DFT results

DFT (LDA) gives tetragonal silicon dioxide (SiO2) in P42/mnm (keeping the GeO2 lattice) a calculated band gap of 2.57 eV. Experimentally, unstrained SiO2 (phase not stated) has a band gap of 9.0 eV (indirect). WC gives 4H-silicon carbide a calculated band gap of 2.14 eV. When SiC (P63mc) is measured, the band gap is 3.3 eV (4H). r2SCAN+D3(BJ) predicts that chalcopyrite MgSnAs2 has a calculated band gap of 1.06 eV. HSE03 gives tetragonal Zn3PbSn2P6 in P-4m2 ((100) biaxial strain, ε = -3.6%) a calculated band gap of 0.21 eV. DFT (r2SCAN) gives trigonal MnPtTe2 in P-3m1 a calculated band gap of 0.00 eV. rev-vdW-DF2 predicts that hexagonal rhenium diboride has a calculated band gap of 0.00 eV. HSE06@PBE predicts that hexagonal KSrCO3F in P-6m2 has a calculated band gap of 5.85 eV. As measured, it has an optical gap of 6.36 eV (single crystal, UV transmission cut-off wavelength). PBE0@PBE predicts that a sheet of WMoS4 (+0.5% biaxial strain in its plane) has a calculated band gap of 2.82 eV. DFT (LDA) gives monoclinic Al3B5As8 in Pm (at a pressure of 6 GPa) a calculated band gap of 0.00 eV. DFT-PBE gives ferroelectric LN in R3c a calculated band gap of 3.52 eV. In the lab, it shows a band gap of 4.0 eV (trigonal). hybrid DFT (HSE06) gives PbSbAsO6 in P312 (+1.2% biaxial strain in the (0001) plane) a calculated band gap of 2.95 eV. HSE06@PBE gives orthorhombic Cs2Se3 in Cmc21 a calculated band gap of 1.60 eV. DFT-PBEsol gives trigonal GaAlN2 in P3m1 (+1.5% (10-10) biaxial strain, out-of-plane dimension fixed) a calculated band gap of 2.32 eV. DFT-PBEsol gives rhombohedral Mg2AsI in R3m (+3% uniaxial deformation along [11-20], cell otherwise fixed) a calculated band gap of 0.55 eV. HSE06@PBE gives GeS2 in P42/nmc a calculated band gap of 2.17 eV. In experiments on GeS2 (amorphous), the optical gap is 3.07 eV (298 K, Tauc gap). HSE06@PBE predicts that CaZrMoO6 in P312 has a calculated band gap of 4.58 eV.